Task: estimate the LDA result for barium hafnium oxide (Ba2HfO4) (I4/mmm).
Answer: atomic volume 16.1 Å³/atom

Q: What does r2SCAN give for titanium carbide (Ti8C5) (R-3m) ((0001) in-plane biaxial strain of +1%)?
A: The atomic volume is 12.5 Å³/atom.

Task: estimate the MACE-MPA-0 (machine-learned potential) result for NbZrCN (P4mm) (-3% strain applied along the [001] axis).
Answer: total energy per atom referenced to zero strain 17.57 meV/atom and longitudinal stress in uniaxial tension (+) or compression (−) -16.56 GPa

Q: What does PET-MAD-S 1.6+D3(BJ) (machine-learned potential) give for gallium aluminum oxide (GaAlO3) (R-3) ((0001) in-plane biaxial strain of -1.6%) (remark: without LO-TO splitting)?
A: The maximum zone-center phonon frequency (no LO-TO splitting) is 748 1/cm.

Q: What does PW91 give for potassium nickel oxide (K2NiO2) (I4/mmm) ((001) in-plane biaxial strain of -1.2%)?
A: The highest spin moment of any atom is 1.264 μ_B, the total energy per atom referenced to zero strain is 1.047 meV/atom and the average in-plane stress (σ_xx + σ_yy)/2 (tensile > 0) is -0.719 GPa.

Task: estimate the HSE06+D3(BJ)-ATM+SOC result for MgZnTe2 (R3m).
Answer: calculated smallest direct gap 2.048 eV

Task: estimate the MACE-MPA-0 (machine-learned potential) result for Sr2TiRuS6 (I4/m).
Answer: Voigt–Reuss–Hill shear modulus 30.16 GPa, aggregate Young's modulus Y (VRH) 80.74 GPa, elastic modulus C11 126.4 GPa, elastic modulus C12 59.11 GPa, elastic modulus C13 63.49 GPa and elastic modulus C33 124.7 GPa

Q: What does PBEsol give for CaCu5-type Cu5Y?
A: The atomic volume is 14.4 Å³/atom.
In experiments on it, the volume is 14.76 Å³/atom (diffraction).

Q: What does PBEsol give for rock-salt zirconium(III) nitride (Fm-3m)?
A: The D(E) averaged from about 0.2 eV below to about 0.2 eV above E_F is 0.321 states/eV per atom, the ⟨v_F⟩ is 10.48 10⁵ m/s, the Voigt–Reuss–Hill shear modulus is 161.0 GPa, the aggregate Young's modulus Y (VRH) is 403.3 GPa, the elastic modulus C11 is 591.8 GPa and the elastic modulus C12 is 111.8 GPa.
In experiments on ZrN (Fm-3m), the shear modulus is 159 GPa (NaCl type), the Young's modulus is 510 GPa (fcc), the C11 is 471 GPa (rock salt) and the C12 is 88 GPa (rock salt).

Task: estimate the r2SCAN result for HgCd2STe2 (Imm2) (+0.8% strain applied along the [001] axis).
Answer: atomic volume 32.0 Å³/atom

Q: What does PET-OMAD-S (machine-learned potential) give for SiGe7 (P3m1) (-1.5% strain applied along the [0001] axis)?
A: The atomic volume is 22.2 Å³/atom.

Task: estimate the PBE result for CsSbP2 (Fd-3m).
Answer: ΔE_f 0.40 eV/atom

Q: What does MACE-MPA-0+D3(BJ) (machine-learned potential) give for LiAsBr4 (C2/m)?
A: The minimum optical phonon frequency ω_min at the Γ point (imaginary modes negative) is -32.90 1/cm.

Q: What does PBE give for InBN2 (P3m1) (remark: without LO-TO splitting)?
A: The maximum zone-center phonon frequency (no LO-TO splitting) is 1121 1/cm.

Task: estimate the PBEsol result for BaTiIr6Si4 (P6/mmm).
Answer: near-E_F spin polarization 30.52 %

Q: What does PBEsol give for strontium copper phosphide (SrCuP) (P6_3/mmc)?
A: The D(E) averaged from about 0.2 eV below to about 0.2 eV above E_F is 0.121 states/eV per atom.

Task: estimate the PBEsol result for In4Al2As3Sb3 (C2).
Answer: ΔE_f -0.17 eV/atom

Q: What does MACE-MPA-0 (machine-learned potential) give for NiAgCu4 (R-3m) (remark: without LO-TO splitting)?
A: The maximum zone-center phonon frequency (no LO-TO splitting) is 251 1/cm.

Task: estimate the PBEsol result for indium copper oxide (InCuO) (P2/c).
Answer: a-axis lattice constant 4.733 Å, unit cell dimension b 6.709 Å, lattice parameter c 6.560 Å, crystallographic density D_x 6.366 g/cm3, mean nearest-neighbor separation 1.975 Å and lattice parameter β (conventional cell) 103.2 °

Task: estimate the r2SCAN result for tantalum vanadium molybdenum carbide (TaVMoC2) (R3m).
Answer: a-axis lattice constant 3.046 Å, lattice parameter c 21.43 Å, crystallographic density D_x 10.18 g/cm3, mean nearest-neighbor separation 2.116 Å, shortest V–neighbor distance in the first coordination shell 2.123 Å and largest V–ligand distance in the first coordination shell 2.137 Å

Q: What does PBE give for titanium selenide (Ti5Se4) (I4/m) ((001) in-plane biaxial strain of +0.75%)?
A: The atomic volume is 18.5 Å³/atom.

Q: What does PBEsol give for a 2D slab of Sn3S2Se4 (remark: doubtful)?
A: The ionisation energy is 6.22 eV.

Task: estimate the PET-OMat-S (machine-learned potential) result for L11 PtAg (R-3m).
Answer: atomic volume 16.4 Å³/atom

Task: estimate the PBEsol result for lithium iodate (P6_3).
Answer: calculated band gap E_g 3.31 eV
In the lab, it shows a band gap of 4.37 eV (298 K).